Within GW (G0W0 from HSE06), ScIn3C3 in P6_3/mmc is found to have a theoretical smallest direct gap of 1.019 eV.

Within DFT-PBEsol, Sr2PdH4 in I4/mmm (remark: without LO-TO splitting) is found to have a top optical phonon of 1758 cm-1.

Within MVS, MgMo5Se8 in F-43m (cell parameters taken from MgCr5Se8) is found to have a theoretical smallest direct gap of 0.342 eV.

Within DFT (LDA), Ru2Ir3Co in Amm2 (uniaxial strain ∥ [100]: +2%, transverse dimensions constant) is found to have a density of states within about 0.2 eV of the Fermi level of 1.144 states/eV per atom, a spin polarisation near the Fermi level of 1.82 % and a largest spin moment on one atom of 0.689 μB.

PbBi2S4 in R-3m was studied in vdW-DF-C09, where its volume equals 25.7 Å³/atom. As measured, PbBi2S4 (Pnma) has a volume of 25.19 Å³/atom (diffraction).

Within MGGAC, HgInAs in C2/m (+1.2% uniaxial strain along [001]) is found to have a density of states within about 0.2 eV of the Fermi level of 0.319 states/eV per atom.

PbAg2SnS4 in I222 was studied in AM05 (remark: doubtful: it relaxed to a cell whose proportions differ from the given one's by over 8%), where its energy of formation equals -0.27 eV/atom.

NbSn2Se2S4 in C2/m (under biaxial strain of -1.5% in the (001) plane) was studied in HSEsol, where its density of states within about 0.2 eV of the Fermi level equals 0.158 states/eV per atom.

Within PBEsol+DMFT, RhPt7 in Fm-3m is found to have a largest lasting moment of a d shell in the paramagnet of 0.259 μB, a largest instantaneous moment of a d shell of 1.290 μB and a mass enhancement of the quasiparticles of 1.053.

Ba2IrAu in R3m was studied in SevenNet-l3i5 (machine-learned potential), where its volume equals 38.3 Å³/atom.

ZrPo in P6_3/mmc (+1.5% uniaxial strain parallel to [1-100]) was studied in DFT-PBEsol (remark: doubtful), where its mean Fermi velocity equals 3.508 10⁵ m/s.

Within DFT (r2SCAN), Fe3Au5CoNi in Pm is found to have a density of states within about 0.2 eV of the Fermi level of 0.617 states/eV per atom, a spin polarisation near the Fermi level of -60.63 % and a largest spin moment on one atom of 3.185 μB.

Within hybrid DFT (HSE06), Au3Sb2 in Ibam is found to have a volume of 22.4 Å³/atom.

Within optPBE-vdW, VNbTaO6 in P4_2nm (ferromagnetically ordered) (remark: doubtful: it includes the strain energy of another functional's geometry) is found to have an energy of formation of -2.83 eV/atom.

Ir3CuN in Pm-3m was studied in PET-OMat-S (machine-learned potential), where its shear modulus (Hill average) equals 87.82 GPa, its Young's modulus (Hill average) equals 235.7 GPa, its elastic constant C11 equals 399.8 GPa, its elastic constant C12 equals 172.6 GPa, its elastic constant C44 equals 73.87 GPa and its Poisson's ratio (Hill average) equals 0.342.

Within OFR2, Fe2Rh5Pt in I4/mmm (+3% equibiaxial strain in (001), other strain components zero) is found to have a density of states within about 0.2 eV of the Fermi level of 0.932 states/eV per atom, a spin polarisation near the Fermi level of 5.59 % and a largest spin moment on one atom of 3.228 μB.

RuCo8 in I4/mmm was studied in DFT (r2SCAN), where its density equals 9.330 g/cm³, its mean distance to the nearest neighbour equals 2.460 Å, its lattice constant a equals 7.557 Å, its lattice constant c equals 3.569 Å and its mean distance from the Co site to its 12 nearest neighbours equals 2.516 Å.

Within r2SCAN+rVV10, TiSn2NbSe8 in P3m1 is found to have a theoretical band gap of 0.00 eV.

Within DFT (LDA), TiMn4Mo in F-43m (remark: doubtful: it includes the strain energy of another functional's geometry) is found to have an energy of formation of -0.18 eV/atom.

Within hybrid DFT (HSE06), CaGeH6 in R-3 is found to have a theoretical band gap of 1.16 eV.

Within DFT (r2SCAN), Cd5ZnS5Se in Cm is found to have a lattice constant a of 15.31 Å, a lattice constant b of 4.115 Å, a lattice constant c of 9.841 Å, a density of 4.809 g/cm³, a mean distance to the nearest neighbour of 2.487 Å and a β of the conventional cell of 105.1 °.

C10H18Br2N4S2Sn in P-1 (uniaxial strain ∥ [010]: +2.4%, transverse dimensions constant) was studied in r2SCAN+rVV10 (remark: doubtful: the cells may differ in a second way, such as a distortion that only some of them made, so their differences needn't come from the stated change), where its hole mass (harmonic mean over directions) equals 3.693 m_e.

cubic double perovskite Ba2YNbO6 (under biaxial strain of +0.8% in the (001) plane) was studied in DFT (LDA), where its theoretical smallest direct gap equals 2.932 eV. When unstrained Ba2YNbO6 (Fm-3m) is measured, the band gap is 3.8 eV (powder, diffuse reflectance).

Within DFT-PBEsol, Ba3ZnAs2O in P4/mmm (pressure: 0.5 GPa) is found to have a median energy of the optical transitions of 3.423 eV.